How well do first-principles methods describe NiAs-type VS?

### Density
| source | value | notes |
|---|---|---|
| expt. | 4.89 g/cm³ | hexagonal, theoretical density |
| PBE | 5.18 g/cm³ | calculated |
| PBEsol | 5.393 g/cm³ | calculated |
| r²SCAN | 5.202 g/cm³ | calculated |

### Lattice constant a
| source | value | notes |
|---|---|---|
| expt. | 3.36 Å | NiAs type, composition may deviate from nominal |
| PBEsol | 3.119 Å | calculated |
| r²SCAN | 3.176 Å | calculated |
| PBE | 3.169 Å | calculated |

### Formation energy
| source | value | notes |
|---|---|---|
| expt. | -188 kJ/mol, or -0.974 eV/atom | formation enthalpy, B8, 298 K |
| TPSS | -0.9 eV/atom | calculated |
| PET-OMat-S (machine-learned potential) | -0.878 eV/atom | calculated |
| SCAN | -0.979 eV/atom | calculated |
| HSE06 | -0.982 eV/atom | calculated |
| PBEsol | -1.06 eV/atom | calculated |
| LDA | -1.17 eV/atom | calculated |
| r²SCAN | -1.028 eV/atom | calculated |
| RPA@r2SCAN | -1.085 eV/atom | calculated |
| r2SCAN+rVV10 | -1.087 eV/atom | calculated |
| PBE | -0.895 eV/atom | calculated |
| vdW-DF2 | -0.812 eV/atom | calculated |
| mBEEF | -0.849 eV/atom | calculated |
| MACE-MPA-0 (machine-learned potential) | -0.861 eV/atom | calculated |
| SevenNet-0 (machine-learned potential) | -0.869 eV/atom | calculated |

### Lattice constant c
| source | value | notes |
|---|---|---|
| expt. | 5.813 Å | B8_1 |
| expt. | 5.825 Å | hexagonal |
| expt. | 5.79 Å | hexagonal |
| expt. | 5.82 Å | NiAs type, 298 K |
| PBEsol | 6.066 Å | calculated |
| PBE | 6.12 Å | calculated |
| r²SCAN | 6.064 Å | calculated |

### Volume
| source | value | notes |
|---|---|---|
| expt. | 14.21 Å³/atom | diffraction |
| HSEsol | 12.49 Å³/atom | calculated |
| r²SCAN | 13.25 Å³/atom | calculated |
| PBE | 13.31 Å³/atom | calculated |
| MACE-MPA-0 (machine-learned potential) | 13.24 Å³/atom | calculated |
| PBEsol | 12.76 Å³/atom | calculated |
| LDA | 12.54 Å³/atom | calculated |
| mBEEF | 13.13 Å³/atom | calculated |
| SevenNet-0 (machine-learned potential) | 13.29 Å³/atom | calculated |
| AM05 | 12.71 Å³/atom | calculated |
| PET-OMat-S (machine-learned potential) | 13.34 Å³/atom | calculated |
| vdW-DF2 | 14.69 Å³/atom | calculated |
| TPSS | 13.27 Å³/atom | calculated |
| HSE06 | 12.87 Å³/atom | calculated |
| vdW-DF3-opt1 | 12.99 Å³/atom | calculated |